DFT results

Formula, Space group, Case, experiment, Functional, Remark, Result
Ag1 Al3 Ta2, #194, "neutral vacancy on the Ag sublattice, 36-site supercell", -, r²SCAN+SOC, -, density of states N(E) averaged over approximately E_F ± 0.4 eV 0.265 states/eV per atom
Ag1 Au5 Ga2, #140, "Cu replacing Ag, site fraction 1/4", -, r²SCAN, -, unit-cell parameter a 7.051 Å; c lattice constant 10.98 Å; average nearest-neighbor distance at the 10-coordinate dopant site 2.772 Å; relative variation of the volume per atom -1.100 %
CoTeBr, Pmmn, "sheet, 2 layers", -, MVS, -, theoretical E_gap 0.00 eV
Mg4Se3S, R3m, -, -, HSE, -, average volume per atom 31.8 Å^3/atom
Cs1 Li1 Mn1 Te2, #119, "Ga replacing Mn, site fraction 1/5", -, GGA-PBEsol, not the ground state, M_tot per cell 19 μB; largest atomic spin magnetic moment 4.225 μB
Hf1 Se1 Te1, #156, "Br replacing Se (site 1 of 4), site fraction 1/16", -, r²SCAN+D3(BJ), -, unit-cell parameter a 3.854 Å; c lattice constant 26.10 Å; average nearest-neighbor distance at the 3-coordinate dopant site 2.831 Å; relative variation of the volume per atom 0.081 %
Al5 Co2 Ir1 Ni2, #99, -, -, PET-OMat-S (machine-learned potential), -, G_H 84.98 GPa; E_Hill 219.3 GPa; elastic modulus C11 243.8 GPa; elastic modulus C12 136.6 GPa; elastic modulus C13 144.2 GPa; elastic modulus C33 230.3 GPa
Ge4 Ir1 Ni4 Pd1 Si2, #107, -, -, GGA-PBEsol, -, bulk elastic modulus 161 GPa
Bi1 I1 Mn1 Se2, #12, -, "a = 13.428, b = 4.112, c = 10.13 Å (single crystal, single-crystal diffraction, on the paper's own axes)", r²SCAN, not the ground state, unit-cell parameter a 13.49 Å; cell length b 4.118 Å; c lattice constant 10.21 Å
ordered Cu₂ZnSi₀.₅Ge₀.₅S₄, #38, -, -, GGA-PBEsol, -, theoretical E_gap 0.61 eV
Cu1 Ga1 Ir1 Pd1, #216, "Cd replacing Ga, site fraction 1/8", -, GGA-PBEsol, -, density of states N(E) averaged over approximately E_F ± 0.4 eV 0.508 states/eV per atom
CrGaAl2, I4/mmm, "neutral Al-on-Ga antisite, 32-atom cell, from the pure elements", -, DFT-LDA, doubtful: it includes the strain energy of another functional's geometry, formation energy -0.10 eV
As5 Ba6 H6 Mg6 P1, #157, -, -, vdW-DF-cx, doubtful: it includes the strain energy of another functional's geometry, formation enthalpy -0.94 eV atom⁻¹
Hf1 Ni1 Si3 Ti1, #38, -, -, MACE-MPA-0 (machine-learned potential), -, average volume per atom 14.9 Å^3/atom
1T-PtTe₂, -, "Ni replacing Pt, site fraction 1/9", -, r²SCAN, -, unit-cell parameter a 4.026 Å; c lattice constant 5.529 Å; average nearest-neighbor distance at the 6-coordinate dopant site 2.627 Å; relative variation of the volume per atom -1.048 %
Hf2 Si2 Ta1, #127, -, -, r²SCAN+rVV10, -, density of states N(E) averaged over approximately E_F ± 0.2 eV 0.334 states/eV per atom